DFT results

When SMoO6 [P4212] is calculated with PBEsol (remark: doubtful: the gap is so narrow that the bands may be inverted), the average electron effective mass is 0.62 mₑ.

We ran HSE06 on Y2ScAlO6 [P-6m2, no. 187] (1.5 GPa) and found that its calculated E_gap is 4.91 eV.

We ran SevenNet-l3i5+D3(BJ) (machine-learned potential) on WMoSe4 [P2_1/m, no. 11] (uniaxial [100] strain of -2.4%) and found that its energy relative to the unstrained structure is 2.941 meV/atom and its uniaxial tensile stress (negative in compression) is -1.837 GPa.

We ran PBEsol on LaYTi2O6 [I-42m, no. 121] and found that its crystallographic density Dx is 6.030 g cm⁻³, its mean NN distance is 2.068 angstrom, its unit-cell edge length a is 5.406 angstrom, its lattice constant c is 7.907 angstrom and its mean distance between the titanium site and the 6 closest atoms is 1.978 angstrom.

We ran PBE on Sn2SbAuTe5 [P3m1, no. 156] (using the Ge2SbAuTe5 cell parameters) and found that its DOS within ~0.2 eV of EF is 0.446 states/eV per atom.

When CsCl-type LiMg (6 GPa) is calculated with revPBE, the DOS within ~0.2 eV of EF is 0.390 states/eV per atom and the average band velocity magnitude at EF is 9.340 10⁵ m/s.

When CsRbTiBr3I3 [C2, no. 5] is calculated with PET-OMAD-S (machine-learned potential), the formation energy from the elements is -1.45 eV atom⁻¹.

We ran PBEsol on TiO2 [Pnma] and found that its static εr is 13.3. Measurements on TiO2 (tetragonal) find a static permittivity of 100 (at 1 MHz).

When InAlN2 [R3m, no. 160] is calculated with PBEsol, the calculated E_gap is 0.89 eV. In the lab, Al0.5In0.5N (alloy, wurtzite, P63mc) shows an optical gap of 2.56 eV (film, sputtered on sapphire, degenerate n-type 10^20-10^21 cm-3, Burstein-Moss shifted).

When Pb2ZrTiO6 [Pmm2, no. 25] is calculated with PBE, the formation energy from the elements is -2.41 eV atom⁻¹.

We ran PBE on TaSbO5 [I4mm] (remark: doubtful) and found that its hole eff. mass (directional harmonic avg.) is 1.503 mₑ.

When WNbS3Te [P-6m2, no. 187] is calculated with PBE+D3(BJ), the average volume per atom is 19.3 Å^3/atom.

When W3MoSe4Te4 [Pm, no. 6] (uniaxial [100] strain of +2.4%) is calculated with HSE06@PBE, the calculated E_gap is 1.23 eV.

We ran HSEsol on ErTlSeTe [R3m, no. 160] and found that its net spin moment is 0.70 μB/atom.

When LiLaCdSb2 [Pmmm] (at 5 GPa) is calculated with r2SCAN, the DOS within ~0.2 eV of EF is 0.336 states/eV per atom.

When ScAlO3 [C2/c] (at 12 GPa) is calculated with r2SCAN, the calculated direct band gap is 4.604 eV.

We ran PBE on Al2AsSb [P-4m2, no. 115] (uniaxial [110] strain of -1%) (remark: without LO-TO splitting) and found that its highest-frequency Γ mode without LO–TO splitting is 352 cm^-1.

When Sn3SiO8 [C2/m, no. 12] ((001) biaxial strain, ε = -0.5%) is calculated with r2SCAN, the first-shell Sn bond distance (max.) is 2.094 angstrom and the strain perpendicular to the (001) plane is 0.572 %.

When Fe2Ni5 [Immm, no. 71] is calculated with optB88-vdW, the DOS within ~0.2 eV of EF is 1.057 states/eV per atom, the spin polarization near the Fermi level is -69.44 % and the highest spin magnetic moment among all atomic sites is 2.642 Bohr magnetons.

We ran LDA on AgSbSe2 [R-3m, no. 166] and found that its formation energy from the elements is -0.16 eV atom⁻¹. In the lab, AgSbSe2 (Fm-3m) shows a formation enthalpy of -91 kJ/mol, or -0.236 eV/atom (298 K, EMF).

We ran PET-OMat-S (machine-learned potential) on A15 Zr3Au [Pm-3n] (remark: without LO-TO splitting) and found that its highest-frequency Γ mode without LO–TO splitting is 231 cm^-1.

We ran PBEsol on PbSiGe2 [P3m1] and found that its DOS within ~0.4 eV of EF is 0.163 states/eV per atom.

When GaAlN2 [P3m1] is calculated with PBE, the lowest ω_opt(Γ) (< 0 if imaginary) is 182.7 cm^-1, the ⟨ε∞⟩ is 5.158, the polarization-averaged long-wavelength refractive index is 2.271 and the birefringence (ne − no) is 0.038. As measured, Al0.5Ga0.5N (alloy, P63mc) has an electronic permittivity of 4.4 (film, in the basal plane, infrared ellipsometry).

We ran PBE on NbSiC2 [P3m1, no. 156] and found that its DOS within ~0.4 eV of EF is 0.360 states/eV per atom.